DFT results

Ge1 O8 Si1 Sn2 (P2/m, monoclinic)
functional: r2SCAN meta-GGA
volume per atom: 10.3 Å³ per atom

Sr5Sb2PO12 (P-1)
functional: DFT (PBEsol)
volume per atom: 13.7 Å³ per atom

La1 Si1 Y1 (I4/mmm, tetragonal)
functional: DFT (PBEsol)
volume per atom: 26.8 Å³ per atom

Fe3 Ni1 O4 (Pm-3m, cubic)
functional: DFT (PBE)
volume per atom: 9.9 Å³ per atom

Sc2 Se3 (Pnma, orthorhombic)
functional: DFT (PBE)
volume per atom: 21.3 Å³ per atom

IrCu (P4/mmm)
functional: DFT (PBEsol)
volume per atom: 12.9 Å³ per atom

Ba6HfTiO10 (I-42m)
functional: SevenNet-0 (machine-learned potential)
volume per atom: 18.9 Å³ per atom

Ba1 O3 Ti1 (Pm-3m, cubic)
functional: SevenNet-0 (machine-learned potential)
volume per atom: 13.1 Å³ per atom
measured: volume 12.86 Å³/atom (diffraction)

S3 Sb4 Te3 (Cm, monoclinic)
functional: MACE-MPA-0+D3(BJ) (machine-learned potential)
volume per atom: 27.6 Å³ per atom

Au1 Cs1 O1 (I4/mmm, tetragonal)
functional: SevenNet-l3i5 (machine-learned potential)
volume per atom: 28.5 Å³ per atom
measured: volume 26.54 Å³/atom (diffraction)

zincblende ZnTe
functional: bond-order (force field)
volume per atom: 27.4 Å³ per atom
measured: volume 28.08 Å³/atom (diffraction)

La1 O6 Rb1 Sn2 (P4/mmm, tetragonal)
functional: DFT (PBE)
volume per atom: 14.1 Å³ per atom